Simulation summary

## LiCaFeF6 [P42nm]
DFT-r2SCAN results
formation energy: -3.25 eV per atom

## Co2(PO4)(P2O7) [Amm2, no. 38]
r2SCAN+U results
computed band gap: 0.00 eV

## NiTi(OH)6 [R3, no. 146]
r2SCAN+U+rVV10 results
formation energy: -1.55 eV per atom

## Na2MnO3 [C2/m, no. 12]
r2SCAN+U results
largest atomic moment: 2.68 μB
magnetisation: 0.00 T
lead of parallel spins over the best other order: -10 meV per magnetic atom

## CoTl8O [C2/m, no. 12]
DFT-r2SCAN results
largest atomic moment: 2.36 μB
magnetisation: 0.00 T
size of the spin polarisation at Fermi level: 0.0 %
lead of parallel spins over the best other order: -32 meV per magnetic atom

## Y2NiGe2 [C2/m]
DFT-PBEsol results
formation energy: -0.90 eV per atom

## KLiZnS2 [I-4m2, no. 119]
r2SCAN+rVV10 results
volume: 20.1 Å³ per atom

## Li3Ni2RuO6 [C2/m, no. 12]
r2SCAN+U results
remark: the magnetic order is undecided
largest atomic moment: 1.56 μB
magnetisation: 0.00 T
size of the spin polarisation at Fermi level: 0.0 %
lead of parallel spins over the best other order: -66 meV per magnetic atom

## Sc2PtSn [Fm-3m, no. 225]
DFT-r2SCAN results
volume: 20.1 Å³ per atom

## PdF4 [Pna21, no. 33]
DFT-r2SCAN results
volume: 12.4 Å³ per atom
expt.: PdF4 (Fdd2): volume = 12.57 Å³/atom (diffraction)

## CdS2O7 [P212121, no. 19], start: r²SCAN
G0W0@r2SCAN results
least direct gap by G0W0 from r2SCAN: 7.86 eV
excess of the least direct gap over the band gap by G0W0 from r2SCAN: 0.00 eV

## CuMn2B3O12 [C2]
DFT-PBE results
formation energy: -1.60 eV per atom

## SrHgF4 [I41/amd, no. 141]
DFT-HSE06 results
computed band gap: 4.43 eV

## CuFeCl4 [P-42c]
r2SCAN+U results
largest atomic moment: 3.83 μB
magnetisation: 0.00 T
lead of parallel spins over the best other order: -1 meV per magnetic atom

## Cs2HgPdF6 [Fm-3m]
DFT-r2SCAN results
largest atomic moment: 1.34 μB
magnetisation: 0.00 T
lead of parallel spins over the best other order: -56 meV per magnetic atom

## GdOI2 [C2/m, no. 12]
r2SCAN+rVV10 results
largest atomic moment: 6.86 μB
magnetisation: 0.00 T
lead of parallel spins over the best other order: -5 meV per magnetic atom

## UGaGe [Cc]
DFT-r2SCAN results
net magnetic moment: 0.99 μB per atom

## ThGeTe [I4/mmm, no. 139]
DFT-r2SCAN results
bulk modulus: 78 GPa

## HfNiBe [P-62m, no. 189]
DFT-r2SCAN results
net magnetic moment: 0.00 μB per atom

## LiCu2TaTe4 [P-42m, no. 111]
r2SCAN+rVV10 results
computed band gap: 1.01 eV

## monoclinic EuO(OH)
r2SCAN+rVV10 results
remark: the magnetic order is undecided
net magnetic moment: 0.00 μB per atom

## ordered Mg0.5Zn0.5CuAs [P4mm, no. 99]
DFT-HSE06 results
density: 6.27 g/cm³

## CrVO4 [I41md, no. 109]
DFT-r2SCAN results
density: 4.76 g/cm³
energy above competing phases: 47 meV/atom
cohesive energy: 5.71 eV/atom

## LiCo2Se2 [P4mm, no. 99]
DFT-r2SCAN results
volume: 18.0 Å³ per atom

## K2GeSe3 [P-1, no. 2]
G0W0@r2SCAN (with r2SCAN's spin-orbit coupling added) results
computed least direct gap by G0W0 with spin-orbit coupling: 3.53 eV
computed excess of the least direct gap over the band gap by G0W0 with spin-orbit coupling: 0.06 eV

## Ag2SrO2 [I41/amd, no. 141]
r2SCAN+rVV10 results
volume: 16.3 Å³ per atom

## CaMo6Se2S6 [R-3, no. 148]
DFT-r2SCAN results
density: 5.53 g/cm³
energy above competing phases: 33 meV/atom
cohesive energy: 4.85 eV/atom
states at Fermi level: 0.46 per eV per atom

## MoAl2 [P6222]
DFT-r2SCAN results
net magnetic moment: 0.00 μB per atom

## Cd3V2O8 [C2/m, no. 12]
DFT-r2SCAN results
density: 5.67 g/cm³
energy above competing phases: 44 meV/atom
cohesive energy: 4.70 eV/atom

## Zn4FeGaO7 [P3m1, no. 156]
r2SCAN+U results
net magnetic moment: 0.00 μB per atom

## Hf2N2Te [C2/c]
DFT-r2SCAN results
formation energy: -1.65 eV per atom

## GdBrCl [P3m1]
r2SCAN+rVV10 results
formation energy: -2.19 eV per atom